With vdW-DF-cx, we obtain for NbWTi₂O₈ in Immm a volume of 11.0 Å³ per atom.
With DFT-PBE, we obtain for Ga7AlN2As6 in R3m a volume of 20.4 Å³ per atom.
With DFT-PBE, we obtain for hafnia in P4₂/nmc a volume of 11.3 Å³ per atom. In experiments on HfO2 (P21/c), the volume is 11.53 Å³/atom (diffraction).
With DFT (LDA), we obtain for Ac₂ZnSn in Fm3̄m (+0.5% biaxial strain parallel to (001)) a volume of 30.1 Å³ per atom.
Calculations on TaSiC₂ in P3m1 with PET-OMat-S (machine-learned potential) yield a volume of 12.4 Å³ per atom.
With MACE-MPA-0 (machine-learned potential), we obtain for CdZn3O4 in Cm (+2% biaxial strain in the (100) plane) a volume of 13.7 Å³ per atom.
Calculations on MgHfAgTl in F4̄3m with PET-OMat-S (machine-learned potential) yield a volume of 20.9 Å³ per atom.
With DFT-r2SCAN, we obtain for W3MoGeSi7 in Cm a volume of 13.6 Å³ per atom.
With SevenNet-0 (machine-learned potential), we obtain for Mn₆GaBi in P6̄m2 a volume of 14.0 Å³ per atom.
With DFT-r2SCAN, we obtain for W₃MoSi₈ in Cmmm (+0.5% biaxial strain parallel to (100)) a volume of 13.5 Å³ per atom.
With DFT-PBEsol, we obtain for Sr3NAs in Pnma a volume of 25.8 Å³ per atom.
With Stillinger-Weber (force field), we obtain for Hg₂ZnS₂Se in P3m1 (-3% [11̄00] uniaxial strain) a volume of 24.0 Å³ per atom.